Simulation summary

In$_2$GaP$_3$ (100) (Imm2), 4.0 Å film by DFT (PBE) -> ionization energy 5.55 eV
CuAl$_4$ (001) (Immm), 7.0 Å film by DFT (LDA) (remark: doubtful: it includes the strain energy of another functional's geometry) -> surface energy γ 1.06 J/m²
HfZrNb$_4$C$_2$N$_4$ (C2/m) by DFT (r2SCAN) -> density of states N(E) averaged over approximately E$_F$ ± 0.4 eV 0.348 states/eV per atom, energy relative to the composition-weighted average of ZrNb$_2$CN$_2$ and HfNb$_2$CN$_2$ in their Immm forms -0.312 meV atom⁻¹
BiSbSe$_2$Te (C2/m), 2D form, 2 layers by PBE+D3(BJ) -> cleavage energy E$_{cl}$ 0.42 J/m²
SnPb2Mg3Se6 (C2/m) by GLLB-SC -> calculated E$_g$ 1.35 eV
SiGe$_2$N$_4$ (P2$_1$/m) by DFT (r2SCAN) -> shortest interatomic contact 1.726 Å
MgZnGa$_4$O$_8$ (F$\bar{4}$3m), neutral zinc-on-gallium antisite, 28-atom cell by vdW-DF-C09 (remark: doubtful: a missing or small moment may come from starting with too little spin, or none) -> calculated maximum bandgap in the neighbourhood of the Fermi energy 2.296 eV, calculated energy gap between occupied and unoccupied states 0.000 eV; vs experiment: undoped MgZnGa4O8 (alloy, Fd-3m): band gap = 4.75 eV (optical absorption)
Mg$_5$ZnO$_6$ (010) (Cmmm), 19.0 Å film by LAK -> ionization energy 4.54 eV
normal spinel magnesium orthostannate (Fd$\bar{3}$m) by DFT (LDA) -> highest zone-center phonon frequency of the computed cell 704.3 cm⁻¹
LaY$_2$LuO$_6$ (P3m1), magnesium at the lutetium position, 1 in 4 by DFT (r2SCAN) -> total spin moment per cell 1 Bohr magnetons, largest atomic spin magnetic moment 0.185 Bohr magnetons
ordered In$_{0.4}$Al$_{0.6}$As (11$\bar{2}$0) (R3m), 6.2 Å film by DFT (LDA) -> calculated direct band gap 0.483 eV
cubic strontium disilicide (001), 6.5 Å film by DFT (PBEsol) -> surface energy γ 0.94 J/m²